Calculated properties

At the r2SCAN+U level, Sc2TiO5 (C2/m) shows a magnetic moment of 0.0 μB/atom. According to r2SCAN meta-GGA, In<sub>5</sub>Gd<sub>3</sub>S<sub>12</sub> (P3m1, No. 156) has a shear modulus of 16 GPa and a Young's modulus of 41 GPa. According to PBEsol+DMFT at 600 K with a fixed double counting, paramagnetic, VTiCa<sub>2</sub>N<sub>4</sub> (P4mm, No. 99) (double counting: fixed, bands: pbesol, kelvin: 600) has a paramagnet's gap by DMFT of 0.0 eV, a mass enhancement by DMFT of 3.04, an electronic heat capacity coefficient γ by DMFT, per formula unit of 25.5 mJ/(mol K²), a paramagnet's largest lasting local moment along one axis by DMFT of 0.77 μB and a largest instantaneous local moment along one axis by DMFT of 1.69 μB. According to r2SCAN meta-GGA, Ga<sub>3</sub>N<sub>2</sub> (Pm, No. 6) has a density of 6.20 g/cm³, an energy above competing phases of 38 meV/atom, a cohesive energy of 4.10 eV/atom and a states at Fermi level of 0.06 per eV per atom. According to r2SCAN+U, SnFeNiAgO<sub>5</sub> (Cmc2<sub>1</sub>, No. 36) has a largest atomic moment of 3.81 μB, a magnetisation of 0.00 T and a lead of parallel spins over the best other order of -58 meV per magnetic atom. At the r2SCAN+rVV10 level, Sn<sub>3</sub>TiSb<sub>5</sub> (P222<sub>1</sub>, No. 17) (spin-paired calculation) shows a density of 6.71 g/cm³, a cohesive energy of 3.27 eV/atom and a states at Fermi level of 0.446 per eV per atom. According to r2SCAN meta-GGA, CuNi<sub>2</sub>Mo (Pmmm, No. 47) has a density of 9.65 g/cm³, an energy above competing phases of 41 meV/atom, a cohesive energy of 4.70 eV/atom and a states at Fermi level of 0.67 per eV per atom. At the r2SCAN+DMFT at 600 K with a fixed double counting, paramagnetic level, Al<sub>9</sub>Fe<sub>4</sub> (P4/mmm, No. 123) (double counting: fixed, kelvin: 600) shows a paramagnet's gap by DMFT of 0.0 eV. According to r2SCAN+rVV10, Nb<sub>5</sub>Te<sub>8</sub> (P2/m, No. 10) has a largest atomic moment of 1.10 μB, a magnetisation of 0.00 T, a size of the spin polarisation at Fermi level of 0.00 % and a lead of parallel spins over the best other order of -18.7 meV per magnetic atom. According to r2SCAN meta-GGA, ZnCo<sub>3</sub> (Pm-3m, No. 221) has a bulk modulus of 170 GPa. According to r2SCAN meta-GGA, Y3NiHfN5 (C2/m) has a calculated band gap of 0.0 eV. At the r2SCAN meta-GGA level, a Pd<sub>3</sub>Ni<sub>2</sub>(510) slab (I4/mmm, No. 139) shows a surface energy of 1.5 J/m2. At the r2SCAN meta-GGA level, a Sr<sub>2</sub>BaO<sub>3</sub>(10-11) slab (P-3m1, No. 164) shows a surface energy of 0.7 J/m2. According to HSE06 fit to orders, Monte Carlo, pyrochlore In<sub>2</sub>Mn<sub>2</sub>O<sub>7</sub> has a Curie temperature by the fit to orders in HSE06 of 121 K. Experiment gives In2Mn2O7 (Fd-3m) a Curie temperature of 121 K (roughly, from the spontaneous magnetisation). At the r2SCAN meta-GGA level, γ′-PdFe<sub>3</sub>N shows a magnetic moment of 1.8 μB/atom. At the r2SCAN meta-GGA level, Ta<sub>3</sub>FeN<sub>6</sub> (Cm, No. 8) shows a largest atomic moment of 3.47 μB, a magnetisation of 0.00 T and a lead of parallel spins over the best other order of -248 meV per magnetic atom. According to r2SCAN+rVV10, Nb<sub>2</sub>AlScTe<sub>6</sub> (Cm, No. 8) has a density of 5.96 g/cm³, an energy above competing phases of 68 meV/atom and a cohesive energy of 4.37 eV/atom. According to r2SCAN+DMFT at 600 K with a fixed double counting, paramagnetic, Be<sub>16</sub>Co<sub>3</sub>Fe<sub>4</sub>V (P-43m, No. 215) (double counting: fixed, bands: r2scan, kelvin: 600) has a paramagnet's gap by DMFT of 0.0 eV, a paramagnet's largest lasting local moment along one axis by DMFT of 0.60 μB and a largest instantaneous local moment along one axis by DMFT of 1.86 μB. At the r2SCAN meta-GGA level, BeLiSb (F-43m, No. 216) shows a formation energy of -0.2 eV/atom. According to HSE06 hybrid DFT, CsSrI3 (Cmcm) has a calculated least direct gap of 4.91 eV. According to r2SCAN meta-GGA, WHfO<sub>5</sub> (P-1, No. 2) has a magnetic moment of 0.0 μB/atom. According to r2SCAN meta-GGA, Cr<sub>2</sub>WV (P4/nmm, No. 129) has a formation energy of 0.0 eV/atom. According to r2SCAN meta-GGA, Ni3Pt4 (R3) has a largest atomic moment of 1.01 μB, a magnetisation of 0.51 T, a size of the spin polarisation at Fermi level of 63 % and a lead of parallel spins over the best other order of 82 meV per magnetic atom. At the r2SCAN meta-GGA level, Ru<sub>3</sub>Co (R-3m, No. 166) (remark: the magnetic order is undecided) shows a largest atomic moment of 2.05 μB, a magnetisation of 0.42 T, a size of the spin polarisation at Fermi level of 20 % and a lead of parallel spins over the best other order of 0.0 meV per magnetic atom.